Simulation summary

Within PBEsol+D3, tetragonal GaB2N2P (I-4m2) (+1.2% biaxial strain in the (001) plane) is found to have a calculated bandgap of 0.7 eV.
Within HSE06, YBaCuFeO5 (P4mm) (+1% uniaxial strain along [001]) (remark: not the ground state; doubtful: the run may have ended in a false, metastable or unconverged electronic or spin state) is found to have a calculated bandgap of 0.0 eV.
Within HSEsol, trigonal Ga7AlN5As3 (P3m1) (-3% biaxial strain in the (0001) plane) is found to have a calculated bandgap of 0.0 eV.
orthorhombic KRbGeAs2 (Ima2) was studied in SCAN+rVV10, where its calculated bandgap equals 1.1 eV.
Within r2SCAN, hexagonal ScCu2Sn3 intermetallic (P6/mmm) is found to have a calculated bandgap of 0.0 eV.
Within HSE06, rhombohedral Al2AsSb (R3m) (+1% uniaxial strain along [11-20]) is found to have a calculated bandgap of 1.1 eV.
tetragonal Rb2MgSiO4 (I-42m) was studied in DD-RSH-CAM, where its calculated bandgap equals 7.8 eV.
Within HISS, hexagonal Ba3B2Ti3O12 (P-62m) (+1.6% biaxial strain in the (0001) plane) is found to have a calculated bandgap of 4.5 eV.
Within HSE12, cubic TiAl intermetallic (Fd-3m) is found to have a calculated bandgap of 0.0 eV. Experiment gives TiAl (phase not stated) a band gap of 0 eV (metallic, no gap).
Within optB88-vdW, BaPdZn2 (R-3m) (+1.2% biaxial strain in the (0001) plane) is found to have a calculated bandgap of 0.0 eV.
Within HISS, cubic HfPdCuIn intermetallic (F-43m) is found to have a calculated bandgap of 0.0 eV.
Within MGGAC, tetragonal barium zirconium nitride (BaZrN2) (P4/nmm) (at 12 GPa) is found to have a calculated bandgap of 1.5 eV. Measurements on BaZrN2 (P4/nmm) at ambient pressure find a band gap of 1.97 eV (polycrystal, optical absorption edge).